DFT results

| Formula | Symmetry | Case | Functional | Remark | Result | observed |
|---|---|---|---|---|---|---|
| cubic NaO₃Br | P2₁3 | (001) surface plane, 10.0 Å film | PBE | doubtful: it includes the strain energy of another functional's geometry | surface energy per unit area 0.23 J m-2 | - |
| CdZnSe2 | P3m1 | (11-20) surface, 8.4 Å film | PBE | - | ionization potential 5.84 eV | - |
| AuAl | P21/m | - | r²SCAN | doubtful: it includes the strain energy of another functional's geometry | formation enthalpy -0.40 eV/atom | AuAl (phase not stated): formation enthalpy = -77.4 kJ/mol (assumed ordered) |
| rhombohedral ScVNO | R3m | (112̄0) surface plane, 6.0 Å film | PBE | doubtful | mean density of states in a window of roughly ±0.2 eV centred on EF 0.673 states/eV per atom | - |
| Sn3S2Se4 | Cm | - | LDA | - | me* 0.28 m_0 | - |
| orthorhombic lanthanum lutetium oxide | - | - | LDA | - | atomic volume 13.8 Å^3/atom | - |
| rhombohedral ordered LiTa₀.₅Nb₀.₅O₃ | R3 | neutral Nb vacancy defect, 40-atom cell | LDA | - | total spin moment ms of the cell 4.999 μB; maximum local spin moment 0.781 μB | - |
| Ba2PtAuAs2 | P-6m2 | (11-20) surface, 8.8 Å film | PBEsol | - | surface energy per unit area 0.80 J m-2 | - |
| cubic KSrNbPO₆ | F4̄3m | neutral Sr-on-K antisite, 40-atom cell | PBEsol | - | mean density of states in a window of roughly ±0.4 eV centred on EF 0.427 states/eV per atom | - |
| hexagonal CdPb | P6̄m2 | (112̄0) surface plane, 10.2 Å film | PBE | doubtful | mean density of states in a window of roughly ±0.2 eV centred on EF 0.430 states/eV per atom | - |
| monoclinic yttrium niobate (YNbO₄) | P2₁ | (100) surface plane, 15.3 Å film | PBE | doubtful: it includes the strain energy of another functional's geometry | surface energy per unit area 0.98 J m-2 | - |
| monoclinic ordered Si₀.₅Ge₀.₅ | Cm | neutral Si vacancy defect (next to 2 Ge and 2 Si), 36-atom cell, Ge-rich | PBEsol | - | E_form 2.92 eV | - |
| W | Im-3m | (110) surface, 6.8 Å film | SevenNet-l3i5 (machine-learned potential) | - | surface energy per unit area 3.26 J m-2 | W (Im-3m): mean surface energy = 2.9 J/m² (crystal-vapour) |
| cubic gold (Au) | Im3̄m | - | r²SCAN | - | B0 153 GPa | Au (Fm-3m): bulk modulus = 173.2 GPa (298 K, isothermal) |
| trigonal germanium monohydride (GeH) | P3̄m1 | ultrathin sheet, 1 layer | MS2 | - | conduction band minimum below the vacuum level 3.32 eV | - |
| trigonal ScInGa₂O₆ | P3̄m1 | - | PBEsol | - | unit-cell edge length a 3.311 Å; c 11.88 Å; density 5.816 g/cm^3; mean nearest-neighbour (NN) spacing 1.980 Å; minimum interatomic distance 1.912 Å | - |
| ilmenite NiTiO3 | R-3 | (0001) surface, 9.0 Å film | r²SCAN | not the ground state; doubtful: it includes the strain energy of another functional's geometry | surface energy per unit area 1.75 J m-2 | - |
| orthorhombic K₂PbPCl | Cmmm | (100) surface plane, 13.1 Å film | PBEsol | doubtful: it includes the strain energy of another functional's geometry | surface energy per unit area 0.09 J m-2 | - |
| Sc3AlIn2N6 | C2/m | - | optB88-vdW | doubtful: it includes the strain energy of another functional's geometry | formation enthalpy -1.17 eV/atom | - |
| GaNbO4 | C2/m | (110) surface, 10.8 Å film | PBEsol | - | surface energy per unit area 0.77 J m-2 | - |
| tetragonal germanium disulfide (GeS₂) | P4₂/nmc | - | PBE+D3(BJ) | - | atomic volume 21.9 Å^3/atom | GeS2 (I-42d): volume = 22.88 Å³/atom (diffraction) |
| hexagonal NbWS₄ | P6̄m2 | Sb incorporated on the S sublattice (next to 3 W), 1 in 16 | LDA | doubtful: it includes the strain energy of another functional's geometry | energy of substitution 2.54 eV | - |
| tetragonal TiCoNiAl | P4mm | - | optB88-vdW | - | mean density of states in a window of roughly ±0.4 eV centred on EF 0.871 states/eV per atom; spin polarization ratio near the Fermi energy 2.32 %; maximum local spin moment 0.516 μB | - |
| hexagonal AlZr | P6̄m2 | (112̄0) surface plane, 7.7 Å film | PBE | - | WF 3.15 eV | - |
| TaNbP2 | Cm | neutral H interstitial, 36-atom cell, from the pure elements | r²SCAN | - | E_form -0.08 eV | - |
| tetragonal sodium zinc antimonide (NaZnSb) | P4/nmm | - | PBEsol | - | calculated electronic band gap 0.00 eV | - |
| CsRbTi4C2P2 | I4mm | - | PBEsol | - | formation enthalpy -0.43 eV/atom | - |
| trigonal gallium phosphide (GaP) | P3m1 | - | HSE06 | - | calculated largest energy gap near the Fermi level 2.190 eV; calculated energy of the lowest unoccupied state relative to the highest occupied state 2.190 eV | GaP (phase not stated): band gap = 2.26 eV (indirect, p-type) |
| rhombohedral Ge₄Si₃C | R3m | (112̄0) surface plane, 5.6 Å film | r²SCAN | doubtful | mean density of states in a window of roughly ±0.2 eV centred on EF 0.274 states/eV per atom | - |
| monoclinic TiTaSi₄ | P2₁/m | - | PET-MAD-S 1.6 (machine-learned potential) | - | atomic volume 14.3 Å^3/atom | - |
| orthorhombic boron nitride (BN) | Fmm2 | ultrathin sheet, 2 layers | HSE06@PBE | - | ionization potential 6.55 eV | - |
| orthorhombic ordered Ta₀.₅Nb₀.₅As₀.₅P₀.₅ | Imm2 | (010) surface plane, 6.8 Å film | r²SCAN | - | mean density of states in a window of roughly ±0.2 eV centred on EF 0.506 states/eV per atom | - |